Simulation summary

With PET-OMAD-S+D3(BJ) (machine-learned potential), we obtain for alpha-hafnium nitride chloride a volume per atom of 18.1 Å3/atom. With DFT (PBEsol), we obtain for CaSnS₃ (R3̄c) a volume per atom of 22.6 Å3/atom. Calculations on K3Sc3TeSe5 (Cm) with HSE06 hybrid DFT yield a volume per atom of 27.2 Å3/atom. With DFT-LDA, we obtain for GaAlTeS (P3m1) a volume per atom of 24.9 Å3/atom. Calculations on InSe (indium monoselenide) (C2/m) with vdW-DF-C09 yield a volume per atom of 29.6 Å3/atom. With r2SCAN+D3(BJ), we obtain for Bi2Sb2SSeTe4 (Cm) a volume per atom of 31.2 Å3/atom. With MACE-MPA-0 (machine-learned potential), we obtain for Ga2SeTe2 (Cc) a volume per atom of 31.1 Å3/atom. With r2SCAN meta-GGA, we obtain for Al3BN2Sb2 (Cm) a volume per atom of 16.0 Å3/atom. With rigid-ion Morse (force field), we obtain for ramsdellite-type titania a volume per atom of 11.4 Å3/atom. As measured, it has a volume of 11.43 Å³/atom (diffraction). Calculations on In₂PAs (P3m1) with SevenNet-0 (machine-learned potential) yield a volume per atom of 27.8 Å3/atom. Calculations on NaHS (I4/m) (+2.4% biaxial strain in the (001) plane) with SevenNet-0 (machine-learned potential) yield a volume per atom of 19.7 Å3/atom. With r2SCAN meta-GGA, we obtain for BaPt₃ (R3̄m) a volume per atom of 24.6 Å3/atom. With DFT-LDA, we obtain for BaAlGaO₄ (P1) a volume per atom of 14.8 Å3/atom. Calculations on calcium ferrite-type strontium indate with DFT (PBEsol) yield a volume per atom of 13.2 Å3/atom. Measurements on SrIn2O4 (Pnma) find a volume of 13.10 Å³/atom (diffraction). With DFT (PBEsol), we obtain for HP-bismuth trioxide (P31c) (biaxially strained by +0.8% in the (101̄0) plane) a volume per atom of 15.6 Å3/atom. Measurements on unstrained Bi2O3 (P-421c) find a volume of 16.91 Å³/atom (diffraction). Calculations on V₂In (I4/mmm) with vdW-DF3-opt1 yield a volume per atom of 15.6 Å3/atom.